First-principles data

Calculations on Ag2AuI3 [P-3m1] with PET-OMat-S (machine-learned potential) (remark: without LO-TO splitting) yield an ω_max(Γ) of 104 cm-1.
Calculations on CaF2-type CoSi2 (biaxial ε_∥ = +2.4%, (001) plane) with DFT-PBEsol (remark: without LO-TO splitting) yield an ω_max(Γ) of 369 cm-1.
With revPBE+D3(BJ), we obtain for ZnGeN2 [P3m1] (on the lattice of ZnSiN2) (remark: without LO-TO splitting) an ω_max(Γ) of 860 cm-1. When unstrained ZnGeN2 (Pna21) is measured, the highest zone-centre phonon is 785.9 cm⁻¹ (single crystal, polarized micro-Raman).
Calculations on ordered Sn0.5Si0.5O2 [No. 5] with SevenNet-0+D3(BJ) (machine-learned potential) (remark: without LO-TO splitting) yield an ω_max(Γ) of 1127 cm-1.
Calculations on V2WNb2C5 (vanadium tungsten niobium carbide) [No. 166] with PET-OMAD-S (machine-learned potential) (remark: without LO-TO splitting) yield an ω_max(Γ) of 694 cm-1.
With DFT (r2SCAN), we obtain for 4H-GeC (biaxial ε_∥ = -2%, (0001) plane) (remark: without LO-TO splitting) an ω_max(Γ) of 801 cm-1.
Calculations on spinel Al2CdS4 with DFT (LDA) (remark: without LO-TO splitting) yield an ω_max(Γ) of 449 cm-1. Experiment gives Al2CdS4 (I-4) a highest zone-centre phonon of 446.9 cm⁻¹ (single crystal, Raman scattering at room temperature).
With DFT-PBEsol, we obtain for YScGaN3 (yttrium scandium gallium nitride) [No. 156] (lattice fixed to that of YScInN3) (remark: without LO-TO splitting) an ω_max(Γ) of 552 cm-1.
Calculations on the Ni-Cu-Pb compound Ni2CuPb [No. 156] with PET-OMat-S (machine-learned potential) (remark: without LO-TO splitting) yield an ω_max(Γ) of 195 cm-1.
Calculations on AgCuS [Cmcm] (-1.5% biaxial strain in the (001) plane) with DFT-PBE (remark: without LO-TO splitting) yield an ω_max(Γ) of 301 cm-1.
Calculations on ReSSe [P63mc] with optB88-vdW (remark: without LO-TO splitting) yield an ω_max(Γ) of 351 cm-1.
Calculations on BiVSe4 (bismuth vanadium selenide) [No. 63] with PET-OMat-S (machine-learned potential) (remark: without LO-TO splitting) yield an ω_max(Γ) of 374 cm-1.